Cu2ZnTcO6 [#2] was studied in r2SCAN meta-GGA, where its largest site-resolved magnetic moment equals 0.61 μ_B, its magnetization equals 0.00 T and its FM stabilisation energy against the most favourable competing order equals -7 meV per magnetic atom.

Within r2SCAN meta-GGA, Mn2Co2N [#123] is found to have a largest site-resolved magnetic moment of 3.15 μ_B, a magnetization of 2.12 T, an absolute value of the spin polarization at EF of 48 % and a FM stabilisation energy against the most favourable competing order of 107 meV per magnetic atom.

Within r2SCAN meta-GGA, W2Co21B6 [Fm-3m] (remark: the magnetic order is undecided) is found to have a largest site-resolved magnetic moment of 2.12 μ_B, a magnetization of 1.02 T and an absolute value of the spin polarization at EF of 43 %.

Within r2SCAN meta-GGA, zinc-blende iron monoarsenide [#216] is found to have a largest site-resolved magnetic moment of 3.23 μ_B, a magnetization of 0.00 T, an absolute value of the spin polarization at EF of 0.0 % and a FM stabilisation energy against the most favourable competing order of -334.2 meV per magnetic atom. When FeAs (MnP type) is measured, the ordered moment is 0.5 μB (for Fe, helical magnetic structure).

Within r2SCAN meta-GGA, CrB-type YCo is found to have a largest site-resolved magnetic moment of 1.48 μ_B, a magnetization of 0.00 T, an absolute value of the spin polarization at EF of 0.0 % and a FM stabilisation energy against the most favourable competing order of -65 meV per magnetic atom. Measurements on YCo (amorphous) find a saturation moment per atom of 0.3 μB (film, 4.2 K).

Within r2SCAN+U+rVV10, chromous fluoride [#148] is found to have a largest site-resolved magnetic moment of 3.07 μ_B, a magnetization of 0.00 T and a FM stabilisation energy against the most favourable competing order of -5 meV per magnetic atom. Experiment gives CrF2 (distorted rutile, P21/c) an ordered moment of 3.96 μB (for Cr).

NiFeF6 [P-1] was studied in r2SCAN+U (remark: the magnetic order is undecided), where its largest site-resolved magnetic moment equals 4.06 μ_B, its magnetization equals 0.13 T, its absolute value of the spin polarization at EF equals 100 % and its FM stabilisation energy against the most favourable competing order equals -25.7 meV per magnetic atom.

MnNi3 [#139] was studied in r2SCAN meta-GGA, where its largest site-resolved magnetic moment equals 3.51 μ_B, its magnetization equals 1.46 T and its absolute value of the spin polarization at EF equals 65 %. In experiments on MnNi3 (L1_2, Pm-3m), the saturation magnetisation is 1 T. In experiments on MnNi3 (phase not stated), the ordered moment is 3.2 μB (for Mn, ordered alloy, approximate, neutron diffraction and magnetization).

Within DFT (PBE), FeS3 [Pnnm] is found to have a largest site-resolved magnetic moment of 0.29 μ_B, a magnetization of 0.00 T, an absolute value of the spin polarization at EF of 0.0 % and a FM stabilisation energy against the most favourable competing order of -1 meV per magnetic atom.

Fe5Pt3N [I-4m2] was studied in r2SCAN meta-GGA, where its largest site-resolved magnetic moment equals 3.30 μ_B, its magnetization equals 1.68 T, its absolute value of the spin polarization at EF equals 64 % and its FM stabilisation energy against the most favourable competing order equals 41 meV per magnetic atom.

Within r2SCAN meta-GGA, LiGd2MgAl2 [#12] is found to have a largest site-resolved magnetic moment of 7.50 μ_B, a magnetization of 0.00 T, an absolute value of the spin polarization at EF of 0.0 % and a FM stabilisation energy against the most favourable competing order of -64 meV per magnetic atom.

EuGd2O4 [#63] was studied in DFT (PBE), where its largest site-resolved magnetic moment equals 6.75 μ_B, its magnetization equals 0.00 T, its absolute value of the spin polarization at EF equals 0.0 % and its FM stabilisation energy against the most favourable competing order equals -19 meV per magnetic atom. Experiment gives EuGd2O4 (Pnma) a saturation moment per atom of 3 μB (powder, in a saturating field, DC magnetization down to 2 K).